First-principles data

## B2 TlY
PET-OMAD-S (machine-learned potential) results
single-crystal elastic constant C11: 55.06 GPa
single-crystal elastic constant C12: 58.41 GPa
single-crystal elastic constant C44: 38.15 GPa

## AgIr2W (P4/mmm)
GGA-PBEsol results
lowest ω_opt(Γ) (< 0 if imaginary): 99.92 1/cm
phonon-induced electrical resistivity parallel to the basal plane at 300 K: 13.11 μΩ·cm
phonon-limited resistivity along the c axis at 300 K: 23.12 μΩ·cm
electron-phonon coupling constant λ: 0.647
electronic mean free path ℓ at 300 K: 4.827 nm

## Zn2PbS2Se (I-4m2)
HSE06@PBE results
theoretical Eg^dir: 2.073 eV

## Ta3V (Fm-3m)
GGA-PBE results
electronic density of states near the Fermi level (within about 0.4 eV): 1.452 states/eV per atom
mixing energy relative to V and Ta in the Im-3m structure: 45.41 meV atom⁻¹

## Rb3CsH4 (Pm-3m)
GGA-PBEsol results
electron effective mass m*: 0.46 m0

## GeSiC2 (R3m), (0001) plane strained biaxially by +2%
GGA-PBEsol results
remark: without LO-TO splitting
highest Γ-point phonon frequency: 912 1/cm

## fluorite cadmium fluoride
LDA results
atomic volume: 12 Å3/atom
expt.: volume = 13.03 Å³/atom (diffraction)

## Ru2Nb4CN (P-3m1)
revPBE results
electronic density of states near the Fermi level (within about 0.2 eV): 0.670 states/eV per atom

## anatase TiO2 (I41/amd)
GGA-PBEsol results
atomic volume: 11 Å3/atom
expt.: volume = 11.36 Å³/atom (diffraction)

## sphalerite zinc selenide, (001) plane strained biaxially by -1%
GGA-PBEsol results
theoretical Eg^dir: 1.243 eV
expt.: unstrained ZnSe (sphalerite, F-43m): band gap = 2.58 eV (at Γ)

## rock-salt CaSe (Fm-3m)
HSE06@PBE results
theoretical Eg^dir: 4.125 eV
expt.: smallest direct gap = 4.9 eV (NaCl structure, 2 K, at X)

## L12 AgPt3 (Pm-3m)
GGA-PBEsol results
theoretical band gap: 0.0 eV

## wurtzite zinc oxide
GLLB-SC results
harmonic average of the effective mass of holes over crystal directions: 0.597 m0
expt.: hole mass = 0.59 m_e (wurtzite)

## RuTaCN (P3m1)
GGA-PBEsol results
ρ × λ (directional average): 9.353 10⁻¹⁶ Ω m²
(ρλ)_ab: 7.833 10⁻¹⁶ Ω m²
ρ0λ along c: 15.28 10⁻¹⁶ Ω m²
ν (Hill average): 0.312
polycrystalline longitudinal sound velocity: 5.848 km s⁻¹
polycrystalline transverse sound velocity: 3.054 km s⁻¹

## Ni3Mg2B (R-3m)
r²SCAN results
formation energy: -0.2 eV/atom

## SbAl (Pmmn)
GGA-PBEsol results
density ρ: 5.302 g/cm3
mean nearest-neighbour (NN) spacing: 2.786 Å
lattice parameter a: 3.779 Å
b-axis lattice constant: 3.852 Å
c: 6.401 Å
⟨d⟩ from the Sb site to its 12 NNs: 3.384 Å
expt.: SbAl (F-43m): density = 4.3 g/cm³

## Zn3MgO4 (Cm)
GGA-PBEsol results
density ρ: 4.980 g/cm3
mean nearest-neighbour (NN) spacing: 1.969 Å
lattice parameter a: 11.80 Å
b-axis lattice constant: 3.255 Å
c: 5.609 Å
cell angle beta (conventional cell): 118.4 deg

## gamma-molybdenum monocarbide (P-6m2)
r²SCAN results
phonon-induced electrical resistivity parallel to the basal plane at 300 K: 7.824 μΩ·cm
phonon-limited resistivity along the c axis at 300 K: 9.989 μΩ·cm
electron-phonon coupling constant λ: 0.182
electronic mean free path ℓ at 300 K: 22.67 nm
expt.: MoC (hexagonal): resistivity = 50 μΩ cm; MoC (phase not stated): resistivity = 49 μΩ cm (293 K), electron–phonon coupling constant = 0.67

## W2TiTa (P4/mmm)
GGA-PBEsol results
density ρ: 15.42 g/cm3
mean nearest-neighbour (NN) spacing: 2.753 Å
lattice parameter a: 4.497 Å
c: 3.176 Å
⟨d⟩ from the Ti site to its 8 NNs: 2.753 Å

## CsCl-type RuTi
PBEsol+SOC results
electronic density of states near the Fermi level (within about 0.2 eV): 0.264 states/eV per atom
Fermi velocity averaged over the Fermi surface: 6.587 10⁵ m/s

## Li4I3Br (Pm-3m)
r²SCAN results
remark: doubtful: it includes the strain energy of another functional's geometry
formation energy: -1.6 eV/atom

## stishovite (SiO2) (P42/mnm), at 16 GPa
LDA results
θD^el: 1221 K
expt.: SiO2 (stishovite, P42/mnm) at ambient pressure: Debye temperature = 1217 K (from elastic constants, from room-temperature mean sound velocity)

## CdAu (P6_3/mmc), fixed AuSn cell
GGA-PBEsol results
remark: without LO-TO splitting
highest Γ-point phonon frequency: 147 1/cm

## Rb2PdF6 (Fm-3m)
HSE results
theoretical band gap: 4.5 eV

## SnNa (P4/mmm), fixed NaBi cell
GGA-PBEsol results
Fermi velocity averaged over the Fermi surface: 9.794 10⁵ m/s

## RbO3Br (R3m), (0001) plane strained biaxially by -0.5%
BLYP results
remark: doubtful: it relaxed to a cell whose proportions differ from the given one's by over 8%
theoretical Eg^dir: 3.527 eV

## AlB2-type scandium diboride
r²SCAN results
(ρλ)_ab: 9.905 10⁻¹⁶ Ω m²
ρ0λ along c: 12.02 10⁻¹⁶ Ω m²

## α-germanium telluride (R3m), at 1.5 GPa
PET-OMAD-S (machine-learned potential) results
single-crystal elastic constant C44: 46.97 GPa
ν (Hill average): 0.241
polycrystalline longitudinal sound velocity: 3.589 km s⁻¹
polycrystalline transverse sound velocity: 2.096 km s⁻¹
θD^el: 236.1 K
expt.: GeTe (R3m) at ambient pressure: transverse speed of sound = 1.8 km/s (polycrystal, resonant ultrasound spectroscopy); GeTe (rhombohedral, R3m) at ambient pressure: Poisson's ratio = 0.25 (ceramic, 300 K, derived from ultrasonic sound velocities), longitudinal speed of sound = 3.384 km/s (ceramic, 300 K, ultrasonic flaw detector), Debye temperature = 215.3 K (ceramic, 300 K, from elastic constants, derived from ultrasonic sound velocities)

## lime (calcium oxide), at 10 GPa
PBE+D3(BJ) results
theoretical band gap: 3.6 eV
expt.: CaO (Fm-3m) at ambient pressure: band gap = 7.0 eV

## Mo (Im-3m), +0.8% biaxial strain in the (001) plane
PW91 results
(ρλ)_ab: 6.134 10⁻¹⁶ Ω m²
ρ0λ along c: 6.099 10⁻¹⁶ Ω m²
strain energy: 3.112 meV atom⁻¹
avg. in-plane stress (+ = tension): 4.022 GPa

## alpha-titanium
GGA-PBEsol results
atomic volume: 17 Å3/atom
expt.: volume = 17.64 Å³/atom (diffraction)

## fluorite-type LuH2 (Fm-3m), +2.25% biaxial strain in the (001) plane, other dimensions held
GGA-PBEsol results
(ρλ)_ab: 14.02 10⁻¹⁶ Ω m²
ρ0λ along c: 14.47 10⁻¹⁶ Ω m²
strain energy: 6.977 meV atom⁻¹
avg. in-plane stress (+ = tension): 4.627 GPa